Computed values

Fe₂BiTiO₆ (space group R3) / GGA-PBEsol (remark: not the ground state) / net magnetic moment μ 0.90 μB per atom
hexagonal CuSe, P = 2.5 GPa / PET-OMAD-S (machine-learned potential) / cell volume per atom 18.8 A^3/atom; vs measured: CuSe (P63/mmc) at ambient pressure: volume 19.31 Å³/atom (diffraction)
BaCa7Zn4S12 (space group Pm) / GGA-PBEsol / cell volume per atom 21.5 A^3/atom
ordered Rb₀.₅Li₀.₅CuBr₃ (space group I4̄m2), P = 1.5 GPa / r²SCAN / a-axis lattice constant 7.102 angstrom / cell parameter along the c axis 10.28 angstrom / calculated density 4.478 g/cm^3 / average distance from each atom to its closest neighbor 2.638 angstrom / Rb-site bond length averaged over the 12 nearest neighbours 3.581 angstrom
FeMn (space group Pm3̄m) / WC / net magnetic moment μ 1.50 μB per atom
InAuRbCsCl₆ (space group F4̄3m) / GGA-PBEsol / calculated density 4.438 g/cm^3 / average distance from each atom to its closest neighbor 2.776 angstrom / a-axis lattice constant 10.36 angstrom / Au-site bond length averaged over the 6 nearest neighbours 2.637 angstrom
Cr₂CaF₁₀ (space group C2) / r²SCAN / largest on-site spin moment 1.960 μB
Co3NiSi4 (space group R3), -4.5% uniaxial strain along [1-100] / GGA-PBEsol / theoretical E_gap 0.00 eV
Sb₂Te₃ (space group R3̄m), (0001)-plane biaxial strain: +2% / optB88-vdW (remark: without LO-TO splitting) / highest Γ-point phonon frequency 149 cm⁻¹; vs measured: unstrained Sb2Te3 (rhombohedral, R-3m): highest zone-centre phonon 165 cm⁻¹ (Raman spectroscopy)
NaKSe (space group Pnma) / GLLB-SC / theoretical E_gap 5.00 eV
MgZn3S4 (space group P3m1), +0.75% biaxial strain in the (0001) plane / PET-OMat-S (machine-learned potential) / strain energy 0.908 meV/atom / average of the two in-plane principal stresses (tension taken as positive) 0.936 GPa
CdPtBa (space group P6̄m2) / MACE-MPA-0 (machine-learned potential) / ΔH_f -0.57 eV/atom
InC (space group Fm3̄m) / PW91 / mean density of states in a window of roughly ±0.2 eV centred on E_F 0.522 states/eV per atom / mean Fermi velocity ⟨v_F⟩ 7.717 10⁵ m/s
AlB₅P₆ (space group Cm), +1.6% uniaxial strain parallel to [100] / GGA-PBE / hole eff. mass (directional harmonic avg.) 0.304 m_e / strain energy 2.854 meV/atom / applied uniaxial stress (σ > 0 for tension) 4.415 GPa
CdSb2 (space group Pna21) / PET-OMat-S (machine-learned potential) / cell volume per atom 37.5 A^3/atom
VOCl (space group Pmmn) / rev-vdW-DF2 / net magnetic moment μ 0.67 μB per atom
CuKH₃ (space group I4/mcm), (001)-plane biaxial strain: +1.5% / GGA-PBE / cell volume per atom 12.5 A^3/atom
ordered Sc₀.₅Al₀.₅N (space group C2/m), under uniaxial strain of -3% in the [001] direction, other dimensions fixed / HSE / theoretical E_gap 1.71 eV
Sn₂CO₆ (space group C222), P = 6 GPa / HSE06@PBE / theoretical E_gap 3.39 eV
ZrSc₂O₅ (space group Cmc2₁) / MACE-MPA-0 (machine-learned potential) (remark: without LO-TO splitting) / highest Γ-point phonon frequency 697 cm⁻¹
Lu2InGaO6 (space group P-6m2) / GGA-PBE / cell volume per atom 13.1 A^3/atom
ordered CdSe₀.₂Te₀.₈ (space group I4/mmm), P = 3 GPa / r²SCAN / relative volume variation -4.766 %
Ba₅Ge₃H (space group I4/mcm) / PET-OMAD-S (machine-learned potential) / lowest q = 0 optical phonon frequency ν_opt (minus sign if imaginary) -29.45 cm⁻¹
Bi₂LaO₄Cl (space group P4/mmm) / PBEsol+D3(BJ) / cell volume per atom 16.8 A^3/atom